formula & space group & method & V/N [Å3/atom] & expt. \\
\hline
Al3 Ga1 P4 & P$\bar{4}$3m, no. 215 & r²SCAN & 20.5 & - \\
B1 Mo3 & Cmcm, no. 63 & r²SCAN & 13.1 & - \\
Ba2 Cd3 Sn1 & Fmmm, no. 69 & r²SCAN & 33.2 & - \\
scandium digermanide (ScGe$_2$) & Cmmm, no. 65 & r²SCAN & 19.0 & - \\
cubic double perovskite barium zinc tungstate & - & r²SCAN & 13.4 & volume = 13.37 Å³/atom (diffraction) \\
Cd1 Zr1 & P4/nmm, no. 129 & r²SCAN & 21.8 & - \\
Cd1 Lu2 O4 & Fd$\bar{3}$m, no. 227 & r2SCAN0 & 14.5 & - \\
Ag1 Ni1 Th1 & Cmcm, no. 63 & r²SCAN & 20.4 & - \\
BaAl2Sb2O7 & R32 & r2SCAN+rVV10 & 16.9 & - \\
Ca1 Co1 O7 P2 & P$\bar{1}$, no. 2 & r2SCAN+U & 11.3 & volume = 11.65 Å³/atom (diffraction) \\
Se4 Sn1 Sr2 & Ama2, no. 40 & r2SCAN+rVV10 & 30.1 & - \\
Cu1 Ir1 S4 Sn1 & P4$_1$22, no. 91 & r2SCAN+rVV10 & 18.6 & - \\